First-principles data

MgTi5 intermetallic (P-6m2) | r2SCAN | near-Fermi-level density of states (DOS, window half-width ≈ 0.2 eV): 0.870 states/eV per atom
AlB2-type TiB2, +2.4% biaxial strain in the (10-10) plane, other dimensions held | LDA | near-Fermi-level density of states (DOS, window half-width ≈ 0.2 eV): 0.145 states/eV per atom
SrNiCu2 (R3m) | HSE12s | near-Fermi-level density of states (DOS, window half-width ≈ 0.2 eV): 0.352 states/eV per atom | mean magnitude of the group velocity on the Fermi surface: 6.925 10⁵ m/s
Mg2ScPd3 (P4/mmm), +1.5% uniaxial strain along [110] | AM05 | near-Fermi-level density of states (DOS, window half-width ≈ 0.2 eV): 0.449 states/eV per atom | E_strained − E_unstrained: 1.245 meV atom⁻¹ | uniaxial tensile stress (negative in compression): 1.153 GPa
TaVGa2 intermetallic (Amm2), +0.8% biaxial strain in the (001) plane | r2SCAN | near-Fermi-level density of states (DOS, window half-width ≈ 0.2 eV): 0.324 states/eV per atom | mean magnitude of the group velocity on the Fermi surface: 3.509 10⁵ m/s
Ti4RuPd (P4/mmm) | LDA (remark: doubtful: the average over energy may be far from the value at the Fermi level itself, and can even change the other way) | near-Fermi-level density of states (DOS, window half-width ≈ 0.2 eV): 0.716 states/eV per atom
vanadium ruthenium silicide (V5RuSi2) (P-4m2) | BEEF-vdW | near-Fermi-level density of states (DOS, window half-width ≈ 0.2 eV): 0.538 states/eV per atom
La4Mg3Ga (R-3m), at 3 GPa | HISS | near-Fermi-level density of states (DOS, window half-width ≈ 0.2 eV): 0.839 states/eV per atom
Sc2Ir3Ga intermetallic (R-3m), on the lattice of Y2Ir3Ga | LDA | near-Fermi-level density of states (DOS, window half-width ≈ 0.2 eV): 0.697 states/eV per atom
LaCu2Sn3 intermetallic (P6/mmm) | LDA (remark: doubtful) | near-Fermi-level density of states (DOS, window half-width ≈ 0.2 eV): 0.402 states/eV per atom
ZrCoAl5 (P4/mmm) | r²SCAN-L | near-Fermi-level density of states (DOS, window half-width ≈ 0.2 eV): 0.315 states/eV per atom
ordered PtCd0.5Zn0.5 (P4/mmm) | r2SCAN | near-Fermi-level density of states (DOS, window half-width ≈ 0.2 eV): 0.213 states/eV per atom | mean magnitude of the group velocity on the Fermi surface: 11.67 10⁵ m/s | polarization-averaged intraband plasma energy: 7.231 eV | intraband plasma energy for polarisation parallel to the basal plane: 6.775 eV | c-axis unscreened plasma energy: 8.066 eV | ρ_0λ averaged over transport directions: 11.35 10⁻¹⁶ Ω m²
L12 Ni3Ge (Pm-3m), -4.5% biaxial strain in the (111) plane, other dimensions held | PBEsol (remark: doubtful: the average over energy may be far from the value at the Fermi level itself, and can even change the other way) | near-Fermi-level density of states (DOS, window half-width ≈ 0.2 eV): 0.513 states/eV per atom
PtZn intermetallic (P4/nmm) | HISS+SOC | near-Fermi-level density of states (DOS, window half-width ≈ 0.2 eV): 0.292 states/eV per atom | mean magnitude of the group velocity on the Fermi surface: 7.307 10⁵ m/s
antiperovskite Co4N, -1% uniaxial strain along [111] | rSCAN | near-Fermi-level density of states (DOS, window half-width ≈ 0.2 eV): 0.952 states/eV per atom | spin polarisation near the Fermi level: -79.00 % | maximum atom-resolved spin moment: 2.075 μ_B [experiment: Co4N (Pm-3m): ordered moment 1.48 μB (film, for Co, 300 K, XMCD)]
Sc4PtIr3 (I4/mmm) | HLE17 | near-Fermi-level density of states (DOS, window half-width ≈ 0.2 eV): 0.429 states/eV per atom
Nb2W5 (R-3m) | HISS | near-Fermi-level density of states (DOS, window half-width ≈ 0.2 eV): 0.308 states/eV per atom
AlPdAu6 intermetallic (I4/mmm) | HSE06 | near-Fermi-level density of states (DOS, window half-width ≈ 0.2 eV): 0.253 states/eV per atom
NbAl2 intermetallic (P2/m) | MS2 | near-Fermi-level density of states (DOS, window half-width ≈ 0.2 eV): 0.468 states/eV per atom
Sc2MoAl2Ga intermetallic (C2/m), +5.4% shear strain between [010] and [100] | SCAN+rVV10 | near-Fermi-level density of states (DOS, window half-width ≈ 0.2 eV): 0.703 states/eV per atom | E_strained − E_unstrained: 13.10 meV atom⁻¹ | tangential stress: 4.407 GPa
PbPtPO6 (P312) | HSE06 | near-Fermi-level density of states (DOS, window half-width ≈ 0.2 eV): 0.303 states/eV per atom | VRH shear modulus G: 68.90 GPa | VRH Young's modulus: 178.0 GPa | c11: 328.2 GPa | c12: 160.4 GPa | c13: 77.53 GPa
CaAg2Ge2 (I4/mmm), on the lattice of CaNi2Ge2 | WC | near-Fermi-level density of states (DOS, window half-width ≈ 0.2 eV): 0.238 states/eV per atom
NbPt2 intermetallic (Immm) | BEEF-vdW | near-Fermi-level density of states (DOS, window half-width ≈ 0.2 eV): 0.597 states/eV per atom | mean magnitude of the group velocity on the Fermi surface: 5.801 10⁵ m/s
NbW intermetallic (Cmmm), at 5 GPa | HSE06 | near-Fermi-level density of states (DOS, window half-width ≈ 0.2 eV): 0.585 states/eV per atom | mean magnitude of the group velocity on the Fermi surface: 7.924 10⁵ m/s
PtIn4 intermetallic (Pm-3m), on the lattice of CoIn4 | PBEsol | near-Fermi-level density of states (DOS, window half-width ≈ 0.2 eV): 0.434 states/eV per atom | polarization-averaged intraband plasma energy: 6.260 eV | ρ_0λ averaged over transport directions: 11.84 10⁻¹⁶ Ω m²
scandium vanadium boride (ScVB4) (P6/mmm) | WC | near-Fermi-level density of states (DOS, window half-width ≈ 0.2 eV): 0.202 states/eV per atom
Ag3CoAl4 (P4/mmm) | optB86b-vdW | near-Fermi-level density of states (DOS, window half-width ≈ 0.2 eV): 0.400 states/eV per atom | spin polarisation near the Fermi level: -15.14 % | maximum atom-resolved spin moment: 0.555 μ_B
tin silicide (SnSi5) (P3m1), on the lattice of GeSi5 | LDA | near-Fermi-level density of states (DOS, window half-width ≈ 0.2 eV): 0.120 states/eV per atom
Hf2Ga intermetallic (I4/mcm) | PBEsol | near-Fermi-level density of states (DOS, window half-width ≈ 0.2 eV): 0.934 states/eV per atom | polarization-averaged intraband plasma energy: 4.238 eV | intraband plasma energy for polarisation parallel to the basal plane: 3.643 eV | c-axis unscreened plasma energy: 5.230 eV | ρ_0λ averaged over transport directions: 11.35 10⁻¹⁶ Ω m² | basal-plane ρλ: 13.90 10⁻¹⁶ Ω m²
ZnAu2Al intermetallic (P6_3/mmc) | r²SCAN+SOC | near-Fermi-level density of states (DOS, window half-width ≈ 0.2 eV): 0.192 states/eV per atom
hafnium ruthenium boride (Hf2Ru6B) (Fm-3m) | r²SCAN+SOC | near-Fermi-level density of states (DOS, window half-width ≈ 0.2 eV): 1.125 states/eV per atom
Ti2AgCu intermetallic (P4mm), on the lattice of Hf2AgCu | r²SCAN+SOC | near-Fermi-level density of states (DOS, window half-width ≈ 0.2 eV): 0.662 states/eV per atom | mean magnitude of the group velocity on the Fermi surface: 3.336 10⁵ m/s